Formula & Symmetry & Case & experiment & Method & Remark & Result \\
\hline
Ti$_3$Cr$_3$Si$_2$ & R32 & - & - & MS1 & doubtful: it includes the strain energy of another functional's geometry & enthalpy of formation -0.19 eV atom⁻¹ \\
Ti$_3$Ir$_2$CuGaAl$_2$(0 1 0) surface & Amm2 & 18.6-Å-thick slab & - & DFT-LDA & - & vacuum work function 4.60 eV \\
Zn6S2SeTe3 & Cm & - & - & OFR2 & - & directionally averaged hole effective mass (harmonic mean) 0.260 m0 \\
Ge$_2$STe(0 1 0) surface & P2$_1$/m & 4.0-Å-thick slab & - & HISS & - & E$_{vac}$ − E$_{CBM}$ 3.95 eV \\
Ba$_2$Ir$_3$O$_9$ & I23 & rubidium atom occupying a barium lattice site, on 1 of 4 sublattice sites & - & optPBE-vdW & - & DOS near E$_F$ (about ±0.4 eV) 0.609 states/eV per atom \\
LaTaN$_2$O & P2$_1$/m & carbon atom occupying a nitrogen lattice site (4-fold site), on 1 of 12 sublattice sites & - & r2SCAN+D3(BJ) & - & total spin moment m$_s$ of the cell 1 Bohr magnetons; largest single-site spin moment (m$_{max}$) 0.474 Bohr magnetons \\
VAl$_2$ & Fddd & - & - & HSE06 hybrid DFT & - & DOS near E$_F$ (about ±0.4 eV) 0.319 states/eV per atom \\
Zn$_3$V$_2$O$_8$ (trizinc divanadate) & R$\bar{3}$m & - & Zn3V2O8 (orthorhombic ambient phase, Cmce): bulk modulus 120 GPa (300 K, high-pressure synchrotron powder XRD) & PET-OMAD-S+D3(BJ) (machine-learned potential) & - & B$_0$ 137 GPa \\